DFT results

Q: What does DD-PBE0 give for RbK2ScCl6 [R-3] (+1.5% uniaxial strain along [11-20])?
A: The theoretical band-gap energy is 8.2 eV.

Task: estimate the hybrid DFT (HSE06) result for Ag₂CdSnSTe₃ [Cm, monoclinic].
Answer: theoretical band-gap energy 0.7 eV

Task: estimate the hybrid DFT (HSE06) result for In₅AlAs₆ [P3m1, trigonal] (-2.25% [11̄00] uniaxial strain).
Answer: theoretical band-gap energy 0.6 eV

Q: What does DFT (r2SCAN) give for KBe2BO3F2 [R32]?
A: The theoretical band-gap energy is 6.9 eV.
As measured, it has an optical gap of 8.45 eV (UV absorption edge).

Task: estimate the DFT (r2SCAN) result for CsGaSe₂ [C2/c, monoclinic] (under 2 GPa).
Answer: theoretical band-gap energy 2.9 eV

Task: estimate the HISS result for Mg3STe2 [Imm2].
Answer: theoretical band-gap energy 3.2 eV

Q: What does hybrid DFT (HSE06) give for ZrPdNiGa [F-43m] (on the lattice of ZrPdNiSn)?
A: The theoretical band-gap energy is 0.0 eV.

Task: estimate the hybrid DFT (HSE06) result for beta-TaNO [P2₁/c, monoclinic] (under biaxial strain of -0.8% in the (010) plane).
Answer: theoretical band-gap energy 3.1 eV
When unstrained TaNO (P21/c) is measured, the band gap is 2.4 eV (powder, metal-loaded photocatalyst).

Q: What does hybrid DFT (HSE06) give for Y3O [P6322] (on the lattice of Sc3O)?
A: The theoretical band-gap energy is 0.0 eV.

Q: What does HISS+SOC give for Au2SnS3 [Cc]?
A: The theoretical band-gap energy is 2.1 eV.

Q: What does HISS give for thallium(I) orthoborate [P6₃/m, hexagonal]?
A: The theoretical band-gap energy is 2.4 eV.

Task: estimate the HISS result for La₂NiCuC [P4/mmm, tetragonal].
Answer: theoretical band-gap energy 0.0 eV

Task: estimate the r2SCANh result for NaCaLuH₆ [P6̄, hexagonal] (under biaxial strain of -0.5% in the (0001) plane).
Answer: theoretical band-gap energy 4.3 eV

Q: What does TASK give for Y₅LuN₆ [C2/m, monoclinic]?
A: The theoretical band-gap energy is 1.1 eV.

Task: estimate the mTASK result for Hf₃Zr [Cmmm, orthorhombic].
Answer: theoretical band-gap energy 0.0 eV

Q: What does MS2 give for Pb₂In₂O₅ [P4/mmm, tetragonal]?
A: The theoretical band-gap energy is 1.1 eV.

Q: What does PBEsol+D3(BJ) give for Li₂TlAlSe₄ [I4̄, tetragonal] (under biaxial strain of -2% in the (001) plane)?
A: The theoretical band-gap energy is 1.5 eV.

Q: What does DFT (LDA) give for GaAl2As3 [P31m] (on the lattice of GaAl2P3)?
A: The theoretical band-gap energy is 1.4 eV.

Task: estimate the evGW@r2SCAN result for LiHfPtAl [F4̄3m, cubic] (constrained to the LiHfPtIn lattice).
Answer: theoretical band-gap energy 1.6 eV

Q: What does HISS give for YNiAs [P6̄m2, hexagonal]?
A: The theoretical band-gap energy is 0.0 eV.

Task: estimate the hybrid DFT (HSE06) result for Cd4SeTe3 [I-42m].
Answer: theoretical band-gap energy 1.4 eV

Task: estimate the r2SCAN+rVV10 result for TaMoCN [Imm2, orthorhombic].
Answer: theoretical band-gap energy 0.0 eV

Task: estimate the DFT (PBEsol) result for BaMnGa₂Ge [P4/mmm, tetragonal].
Answer: theoretical band-gap energy 0.0 eV

Q: What does sX-LDA give for PbSnSe₂ [P4/mmm, tetragonal]?
A: The theoretical band-gap energy is 0.0 eV.

Q: What does DFT (r2SCAN) give for BaP [C2/m] (remark: doubtful: the gap is so narrow that the bands may be crossed or inverted)?
A: The theoretical band-gap energy is 0.1 eV.

Q: What does HSEsol give for LiO₈ [C2, monoclinic] ((001) in-plane biaxial strain of -2.4%, no out-of-plane cell relaxation)?
A: The theoretical band-gap energy is 0.0 eV.

Task: estimate the HSEsol result for Cu2HgSnSTe3 [Cm] (at 4.5 GPa) (remark: doubtful).
Answer: theoretical band-gap energy 0.6 eV

Task: estimate the SOGGA result for AlB₄N₃P₂ [Cm, monoclinic].
Answer: theoretical band-gap energy 0.0 eV

Q: What does DFT (r2SCAN) give for MoAl [Cm, monoclinic] (constrained to the VAl lattice)?
A: The theoretical band-gap energy is 0.0 eV.

Q: What does HISS give for Li₂CdSnSe₄ [I4̄2m, tetragonal]?
A: The theoretical band-gap energy is 2.7 eV.
When Li2CdSnSe4 (orthorhombic) is measured, the band gap is 2.2 eV.

Task: estimate the HSEsol result for CuAuCdGeS3Te [P1] (at 2 GPa).
Answer: theoretical band-gap energy 0.9 eV

Q: What does DFT (LDA) give for MgAg2GeS4 [I-42m]?
A: The theoretical band-gap energy is 0.7 eV.